First-principles data

## LaRhIn2 (space group Cmcm)
PBEsol+DMFT results
calculated bandgap: 0.00 eV

## MgZnGaAl2 (space group I4mm)
HSE06 results
calculated bandgap: 0.00 eV

## Na5BiF8 (space group C2/m), fixed Ag5BiF8 cell
HSE06 results
calculated bandgap: 6.03 eV

## ZrSi5N8 (space group F-43m)
HSE06 results
calculated bandgap: 4.53 eV

## monoclinic calcium dicarbide-III
HSE06 results
calculated bandgap: 3.44 eV

## HfNb3O6 (space group R-3)
DD-r2SCANH results
calculated bandgap: 2.38 eV

## Ti4AlSnC2 (space group P-6m2)
r²SCAN results
calculated bandgap: 0.00 eV

## Rb2LiIrF6 (space group Fm-3m)
ωB97X results
calculated bandgap: 10.10 eV

## ScIn3AlN5 (space group R3m), +1% uniaxial strain along [1-100]
DD-RSH-CAM results
calculated bandgap: 1.61 eV

## CaZnSi2N4 (space group I-4)
r²SCAN results
calculated bandgap: 3.20 eV

## GaBrI2 (space group C2/m), at a pressure of 1.5 GPa
HSE06+D3 results
calculated bandgap: 3.39 eV

## Mg3Te2S (space group Cc), +1.5% biaxial strain parallel to (001)
r²SCAN results
calculated bandgap: 2.77 eV

## rhombohedral cesium triiodogermanate
HSE06 results
calculated bandgap: 1.49 eV
experiment: band gap = 1.6 eV

## Ni2CuIn (space group P4/mmm)
HSE03 results
calculated bandgap: 0.00 eV

## ZrGaAl2 (space group I4/mmm), at a pressure of 20 GPa
r²SCAN results
calculated bandgap: 0.00 eV

## ordered InP0.8Sb0.2 (space group I-4)
rev-vdW-DF2 results
calculated bandgap: 0.22 eV

## Y2Ni2Si (space group Immm), fixed Sc2Ni2Si cell
HSE06 results
calculated bandgap: 0.00 eV

## AsP3Te6 (space group Cm)
HSE06+D3(BJ) results
calculated bandgap: 0.37 eV

## rutile tungsten(IV) oxide (space group P4_2/mnm), -1% biaxial strain parallel to (100)
WC results
calculated bandgap: 0.00 eV

## Ba3Sr3As2PBr3 (space group Cm), +2.4% biaxial strain in the (010) plane
r²SCAN results
calculated bandgap: 1.63 eV

## ZrRuZn (space group P-62m)
HSE12 results
calculated bandgap: 0.00 eV

## Ge5Sn (space group Imm2)
LDA results
calculated bandgap: 0.00 eV

## Sr2Zn3Al5 (space group P-4m2)
HISS results
calculated bandgap: 0.00 eV

## K3RbBeAs2 (space group R3m)
LDA+SOC results
calculated bandgap: 0.69 eV

## SrGeF6 (space group Fm-3m), +1.2% biaxial strain in the (111) plane
HSE06 results
calculated bandgap: 8.64 eV

## Sn3AsO4F3 (space group R3)
B1WC results
calculated bandgap: 4.69 eV

## Y2TiRh3 (space group P4/mmm), on the lattice of Sc2TiRh3
SCAN+rVV10 results
calculated bandgap: 0.00 eV

## SrB2SiS6 (space group P1), fixed BaB2SiS6 cell
DSH results
calculated bandgap: 4.48 eV

## SrPd2Sn2 (space group C2/m)
HSE06 results
calculated bandgap: 0.00 eV

## ordered Ge0.5Si0.5O2 (space group Cc)
HSE06 results
calculated bandgap: 6.53 eV

## YSi2TaSe8 (space group I-4m2)
DD-r2SCANH results
calculated bandgap: 1.02 eV

## PtPdSe4 (space group C2/m), +0.75% biaxial strain in the (100) plane
HSE06+D3(BJ) results
calculated bandgap: 0.00 eV